DFT results

crystal & symmetry & case & method & remark & result & expt. \\
\hline
MoW$_2$Te$_6$ & - & 2D sheet & LAK & doubtful: it includes the strain energy of another functional's geometry & energy of formation 0.00 eV per atom & - \\
TiGa$_3$O$_6$ & R3 & - & SevenNet-l3i5 (machine-learned potential) & - & volume 10.4 Å³ per atom & - \\
2H-AuAlO$_2$ & P6$_3$/mmc & - & DFT-PBE & - & lattice constant a 2.939 Å; lattice constant c 12.42 Å; density 9.150 g/cm³; mean distance to the nearest neighbour 1.997 Å; shortest distance between two atoms 1.946 Å & - \\
B20 CoSi & - & (001)-oriented surface, 6.6 Å film & WC & doubtful: it includes the strain energy of another functional's geometry & surface energy 2.33 J/m² & - \\
2H-WSSe & P6$_3$mc & 2D sheet, 1 layer & PBE0@PBE & - & calculated band gap 2.96 eV & WSSe (P3m1): optical gap = 1.89 eV (film, 1 layer, 4 K, reflectance contrast and photoluminescence) \\
Al$_4$PAs$_3$ & Pmm2 & Ge on the As site (site 2 of 2), 1 in 12 & DFT-PBEsol & - & calculated widest gap near the Fermi level 0.918 eV; calculated gap between filled and empty levels 0.000 eV & - \\
AuGaO$_2$ & P6$_3$/mmc & neutral Ga antisite on the Au site, 32-atom cell, from the pure elements & PET-OMat-S (machine-learned potential) & - & defect formation energy -0.97 eV & - \\
CuGaW$_2$O$_8$ & P2 & P on the O site (site 4 of 4), 1 in 16 & DFT-r2SCAN & - & calculated gap between filled and empty levels 0.000 eV & - \\
InGaAs$_2$ & R3m & neutral In antisite on the Ga site (site 1 of 2), 32-atom cell & revPBE & - & calculated gap between filled and empty levels 0.000 eV & - \\
Na$_2$S$_3$ & Cmc2$_1$ & - & MACE-MPA-0 (machine-learned potential) & doubtful: it relaxed to a cell whose proportions differ from the given one's by over 8% & volume 23.1 Å³ per atom & - \\
Al$_2$NP & P3m1 & (11$\bar{2}$0)-oriented surface, 6.9 Å film & LAK & - & ionization potential 5.60 eV & - \\
Cu$_3$BrI$_2$ & Imm2 & (100)-oriented surface, 8.5 Å film & DFT-PBE & - & surface energy 0.06 J/m² & - \\
Y3In2N5 & R-3m & Pb substituting for In, 1 in 6 & DFT-HSE06 & - & calculated widest gap near the Fermi level 0.764 eV; calculated gap between filled and empty levels 0.705 eV; net spin moment of the cell 0.997 μB; largest spin moment on one atom 0.160 μB & - \\
GeSi2N4 & P21/m & (010) surface, 7.4 Å film & HSE06@PBE & - & calculated band gap 2.26 eV & - \\
PbGeSi$_4$N$_8$ & Pm & - & PET-MAD-S 1.6 (machine-learned potential) & - & bulk modulus 182 GPa & - \\
La$_2$Co$_2$O$_3$Se$_2$ & I4/mmm & - & DFT-r2SCAN & not the ground state & net moment 0.67 μB per atom & - \\